{"formula": "HfPd5Cu2", "sg": "C2/m", "xc": "r²SCAN", "unit-cell parameter a [Å]": 5.723, "cell length b [Å]": 5.723, "c [Å]": 7.650}
{"formula": "V3Rh2Pt (110) surface", "sg": "P4/mmm", "case": "3.8-Å-thick slab", "xc": "GGA-PBEsol", "workfunction [eV]": 4.64}
{"formula": "Mg2PbS3", "case": "(11-20)-cut slab, ~8 Å thick, indexed on the ordered crystal's axes, outermost Pb replaced by Sn", "xc": "HSE", "computed E_gap [eV]": 2.26}
{"formula": "CsRbCdPb", "sg": "Ama2", "xc": "GGA-PBEsol", "formation energy per atom [eV per atom]": -0.16}
{"formula": "Nb3C2", "sg": "R-3c", "xc": "r2SCAN+SOC", "formation energy per atom [eV per atom]": -0.66}
{"formula": "AuAsO4 (100) surface", "sg": "I-4", "case": "12.1-Å-thick slab", "xc": "DFT-LDA", "remark": "doubtful: it includes the strain energy of another functional's geometry", "surface energy σ [J/m2]": 0.42}
{"formula": "CsLi2Sb", "sg": "Pmmn", "case": "Sn substituting for Sb, 1 in 8", "xc": "MGGAC", "M_tot per cell [μ_B]": 1, "maximum spin magnetic moment on a single atom [μ_B]": 0.298}
{"formula": "Ta2Au (010) surface", "sg": "Fmmm", "case": "10.6-Å-thick slab", "xc": "r²SCAN", "workfunction [eV]": 4.52}
{"formula": "Zr3Au3Cu2 (10-10) surface", "sg": "P-62m", "case": "17.8-Å-thick slab", "xc": "SOGGA", "workfunction [eV]": 4.47}
{"formula": "CrRh (110) surface", "sg": "P4/mmm", "case": "7.4-Å-thick slab", "xc": "r²SCAN", "average DOS within approximately ±0.2 eV of the Fermi level [states/eV per atom]": 1.152, "degree of spin polarisation around EF [%]": 55.82, "maximum spin magnetic moment on a single atom [μ_B]": 3.655}
{"formula": "Cd3Zn3S2Se4", "sg": "P3m1", "case": "neutral selenium-on-sulfur antisite defect (Se_{S}) (next to 4 Cd), supercell size: 48 atoms", "xc": "HSE", "computed largest spacing between adjacent energy levels near the Fermi level [eV]": 1.788, "computed E_LUMO − E_HOMO [eV]": 1.788}
{"formula": "Au2Ag (100) surface", "sg": "Pnma", "case": "11.6-Å-thick slab", "xc": "WC", "remark": "doubtful: it includes the strain energy of another functional's geometry", "surface energy σ [J/m2]": 1.24}
{"formula": "Sc4AgCu", "sg": "P4/mmm", "case": "(110) surface, 9.1 Å film", "xc": "PET-OMat-S (machine-learned potential)", "surface energy σ [J/m2]": 0.96}
{"formula": "YSc2Rh3", "sg": "P4/mmm", "case": "neutral rhodium-on-yttrium antisite defect (Rh_{Y}), 24-atom supercell, elemental reference states", "xc": "HSE", "remark": "doubtful: it includes the strain energy of another functional's geometry", "formation enthalpy [eV]": 2.00}
{"formula": "M'-type YTaO4", "lab value": "optical gap 5.1 eV (at an unstated temperature, from absorption and luminescence, on a powder)", "xc": "r²SCAN", "computed E_gap [eV]": 4.53}
{"formula": "Ba2Zn2PAsO", "sg": "Cm", "xc": "r²SCAN", "formation energy per atom [eV per atom]": -1.41}
{"formula": "ZnMoN2", "sg": "P6_3mc", "xc": "GGA-PBEsol", "average DOS within approximately ±0.2 eV of the Fermi level [states/eV per atom]": 0.036}
{"formula": "Zr2Ni2In", "sg": "Cmmm", "xc": "GGA-PBEsol", "remark": "without LO-TO splitting", "ω_max(Γ) [cm-1]": 261}
{"formula": "Y2SiSe (110) surface", "sg": "I4_1/amd", "case": "8.1-Å-thick slab", "xc": "HSE", "remark": "doubtful", "average DOS within approximately ±0.2 eV of the Fermi level [states/eV per atom]": 0.177}
{"formula": "Mn2HfWO8", "sg": "Cmmm", "case": "fluorine incorporated on the oxygen sublattice (F_{O}) (next to 2 Mn and 1 W), 1 in every 16 substituted", "xc": "B3LYP", "remark": "not the ground state", "M_tot per cell [μ_B]": 17, "maximum spin magnetic moment on a single atom [μ_B]": 4.130}
{"formula": "PbZrSe3", "sg": "Pnma", "xc": "r²SCAN", "density [g cm⁻³]": 6.339, "mean distance to the closest neighbouring atom [Å]": 2.713, "unit-cell parameter a [Å]": 9.688, "cell length b [Å]": 3.943, "c [Å]": 14.68, "mean bond length at the Pb site for 8-fold coordination [Å]": 3.378}
{"formula": "CaSn2Te3 (11-20) surface", "sg": "P-3m1", "case": "4.5-Å-thick slab", "xc": "HSE", "ionization potential [eV]": 5.33}
{"formula": "Zr5Ti2N7", "sg": "R-3m", "case": "tungsten incorporated on the titanium sublattice (W_{Ti}), W doping level: 25%", "xc": "SCAN+rVV10", "average DOS within approximately ±0.4 eV of the Fermi level [states/eV per atom]": 0.360}
{"formula": "Rh2AgGa2 (100) surface", "sg": "P4/mbm", "case": "14.2-Å-thick slab", "xc": "DFT-LDA", "remark": "doubtful: it includes the strain energy of another functional's geometry", "surface energy σ [J/m2]": 1.99}